Simulation summary

B2Ru(1 0 0) surface (Pmmn, no. 59), 10.0 Å film | DFT-HSE06 | calculated bandgap energy: 0.00 eV [experiment: bulk B2Ru (orthorhombic layered, puckered boron honeycomb, Pmmn): band gap 0 eV (metallic, no gap)]
CoF6K2 (Fm-3m, no. 225) | DFT-r2SCAN | maximum site-projected spin moment: 3.467 μ_B
Co3Ga2Mn (P-3m1, no. 164), neutral Co vacancy defect (next to 5 Ga and 3 Mn), 36-atom cell | DFT-r2SCAN | D(E) averaged from about 0.4 eV below to about 0.4 eV above EF: 0.635 states/eV per atom | spin polarization ratio near the Fermi energy: 1.50 % | net μ_spin per cell: 31.34 μ_B | maximum site-projected spin moment: 3.417 μ_B
Br10CoY6(0 1 0) surface (P-1, no. 2), 8.0 Å film | DFT-r2SCAN | magnetic moment per atom: 0.06 Bohr magnetons per atom
Pd9Sb2Ta (P4/mmm, no. 123), neutral Ta-on-Sb antisite, 24-atom cell | DFT-r2SCAN | D(E) averaged from about 0.4 eV below to about 0.4 eV above EF: 0.513 states/eV per atom
GaAl5N6 (Amm2), neutral Ga vacancy, 48-atom cell | DFT (LDA) | calculated max. energy gap near EF: 3.198 eV | calculated gap between the highest occupied and lowest unoccupied levels: 0.000 eV
SrRhSn (P4/nmm), (100) surface, 13.4 Å film | DFT-PBEsol | vacuum work function: 3.18 eV
GeLaNi (P4/nmm, no. 129), neutral Ge vacancy defect, 24-atom cell, from the pure elements | MS-B86bl (remark: doubtful: it includes the strain energy of another functional's geometry) | formation enthalpy: 2.87 eV
Mg14SnY (P-6m2, no. 187), neutral Y-on-Mg antisite (next to 10 Mg and 2 Y), 32-atom cell, from the pure elements | rMS-RPBEl (remark: doubtful: it includes the strain energy of another functional's geometry) | formation enthalpy: 0.30 eV
AsIn3P2 (P63mc, no. 186), neutral As-on-In antisite (next to 3 As and 1 P), 36-atom cell, from the pure elements | DFT-PBEsol | formation enthalpy: 1.58 eV
CoMo4Ta5(1 1 0) surface (P4/mmm, no. 123), 6.8 Å film | DFT-HSE06 | magnetic moment per atom: 0.16 Bohr magnetons per atom
CrIr6Pd (P4/mmm, no. 123) | DFT-r2SCAN | cell length a: 3.834 Å | length of lattice vector c: 7.689 Å | ρ: 19.27 g/cm3 | mean nearest-neighbour distance: 2.684 Å | average distance between Ir and its 12 nearest neighbours: 2.714 Å